Compound & Space group & Case & Theory & Remark & Result & measured \\
\hline
In1 Mg1 Sc2 & P4/mmm & Hg$_{In}$, 1 in 8 & DFT-PBEsol & - & density of states within about 0.4 eV of the Fermi energy 0.890 states/eV per atom & - \\
Ag3 Sc4 Zr1 & P4/mmm & Au$_{Ag}$ (14-fold site), 1 in 12 & DFT-HSE06 & - & substitution energy E$_{sub}$ -1.22 eV & - \\
Au1 Pd9 Ta2 & P4/mmm & Au$_{Ta}^{0}$, 24-atom cell & vdW-DF3-opt1 & - & density of states within about 0.4 eV of the Fermi energy 0.658 states/eV per atom & - \\
NbFeNiGa & I-4m2 & Zn substituting for Fe, 1 in 8 & PET-OMat-S (machine-learned potential) & - & substitution energy E$_{sub}$ 0.58 eV & - \\
C5 Si4 Ti1 & Imm2 & Si$_{Ti}^{0}$, 50-atom cell & DFT-HSE06 & - & calculated widest gap in the density of states around E$_{F}$ 2.138 eV; calculated gap between the highest occupied and lowest unoccupied levels 2.138 eV & - \\
Sc2TiO5 & Cmcm & - & SevenNet-l3i5+D3(BJ) (machine-learned potential) & - & formation energy from the elements -3.41 eV atom⁻¹ & - \\
Ca1 Co2 P2 & - & slab model of the (100) surface, about 8 Å thick (on the ordered crystal's own axes), with Ba for the outermost Ca & DFT-PBEsol & - & workfunction 3.06 eV & - \\
ordered Nb$_{2}$W$_{0.5}$Mo$_{2.5}$ & P4/mmm & (110) surface plane, 6.8 Å film & DFT (LDA) & doubtful: it includes the strain energy of another functional's geometry & surface energy γ 3.30 J m-2 & - \\
Ga1 Mg3 Sn4 Sr2 & P-4m2 & Sr$_{Mg}^{0}$ (5-fold site), 30-atom cell & DFT-PBEsol & - & density of states within about 0.4 eV of the Fermi energy 0.297 states/eV per atom & - \\
Mg1 O6 V2 & C2/m & As$_{O}$ (2-fold site), 1 in 36 & HISS & - & total magnetization of the cell 1 μ_B; maximum local spin moment 0.611 μ_B & - \\
α-B & - & Be$_{B}$ (6-fold site), 2.08% Be & PBE0 & - & total magnetization of the cell 1 μ_B; maximum local spin moment 0.252 μ_B & - \\
C1 N1 Ta2 & Cmc2$_{1}$ & - & WC & - & density of states within about 0.2 eV of the Fermi energy 0.518 states/eV per atom & - \\
Mg2 Pt9 Zr1 & P4/mmm & - & TM & - & density of states within about 0.4 eV of the Fermi energy 0.687 states/eV per atom & - \\
Ga1 Ir1 Sc1 & Pnma & (001) surface plane, 11.2 Å film & DFT-HSE06 & - & workfunction 4.42 eV & - \\
B1 Ir6 Zr2 & Fm-3m & (111) surface plane, 13.9 Å film & DFT-r2SCAN & - & workfunction 5.25 eV & - \\
Au4 Ba2 Ga1 Ge3 & P-4m2 & H$_{i}^{0}$, 30-atom cell & DFT-r2SCAN & - & largest displacement of a host atom 0.252 Å & - \\
Cd4Zn4S7Te & Pm & neutral Cd vacancy (site 4 of 4), 32-atom cell, from the pure elements & r2SCAN+D3(BJ) & - & E$_{form}$ 3.66 eV & - \\
Ag1 Au2 Pd3 Sn6 & C2/m & Cd$_{Sn}$ (next to 2 Ag, 1 Au and 3 Pd), 1 in 18 & DFT-r2SCAN & - & density of states within about 0.4 eV of the Fermi energy 0.348 states/eV per atom & - \\
Co3 La2 Ni1 Si4 & P-4m2 & V$_{Co}^{0}$ (site 3 of 3), 30-atom cell & DFT-r2SCAN & - & density of states within about 0.4 eV of the Fermi energy 0.616 states/eV per atom; spin polarization near E$_{F}$ 16.62 %; total magnetization of the cell 7.397 μ_B; maximum local spin moment 1.209 μ_B & - \\
Al6AsSb5 & C2 & (100) surface, 19.3 Å film & DFT-r2SCAN & - & surface energy γ 0.65 J m-2 & - \\
Fe3 Ti2 Zr1 & P4/mmm & - & EAM (force field) & - & bulk elastic modulus 140 GPa & - \\
Se2 Sr1 & C2/c & V$_{Sr}^{0}$, 24-atom cell, Se-rich & DFT (LDA) & doubtful: it includes the strain energy of another functional's geometry & E$_{form}$ 2.37 eV & - \\
ordered In$_{0.25}$Ga$_{0.75}$P$_{0.75}$As$_{0.25}$ & R3m & Si$_{As}$, 1 in 4 & DFT-r2SCAN & doubtful: the moment doesn't fit the electron count, so bands are partly filled on this k-mesh & total magnetization of the cell 0.556 μ_B; maximum local spin moment 0.117 μ_B & - \\
Ag2TeO3 & P21/c & - & MACE-MPA-0+D3(BJ) (machine-learned potential) & - & mean atomic volume 15.0 Å^3/atom & volume = 15.13 Å³/atom (diffraction) \\
Mo1 S6 Sn1 W1 & - & ultrathin sheet & vdW-DF2 & - & conduction band minimum below the vacuum level 5.75 eV & - \\
Ag7Cu2 & C2/m & neutral Ag vacancy (site 3 of 4), 36-atom cell & DFT-r2SCAN & - & average nearest-neighbor outward relaxation at the defect site -0.097 Å; largest displacement of a host atom 0.233 Å & - \\
Br6 Sn1 Zr1 & C2/m & - & rVV10 & doubtful & effective mass of electrons 1.44 m0 & - \\
Al1 Cs1 Se2 & C2/c & (001) surface plane, 5.5 Å film & DFT-PBEsol & - & conduction band minimum below the vacuum level 2.23 eV & - \\
Al5 Co2 Ni2 Rh1 & P4/mmm & (110) surface plane, 8.1 Å film & mBEEF & - & density of states within about 0.2 eV of the Fermi energy 0.387 states/eV per atom; spin polarization near E$_{F}$ 17.41 %; maximum local spin moment 1.178 μ_B & - \\
Co4 Ni1 & Immm & (001) surface plane, 6.1 Å film & DFT-HSE06 & - & density of states within about 0.2 eV of the Fermi energy 0.323 states/eV per atom; spin polarization near E$_{F}$ -36.58 %; maximum local spin moment 2.098 μ_B & - \\
Mg14 Si1 Zn1 & P-6m2 & V$_{Mg}^{0}$ (next to 10 Mg, 1 Si and 1 Zn), 32-atom cell & DFT-PBEsol & - & density of states within about 0.4 eV of the Fermi energy 0.410 states/eV per atom & - \\
Mo3 S4 Se4 Ta1 & - & Te$_{S}$ (site 2 of 4) in a sheet, 1 in 12 & DFT-r2SCAN & - & density of states within about 0.4 eV of the Fermi energy 0.325 states/eV per atom & - \\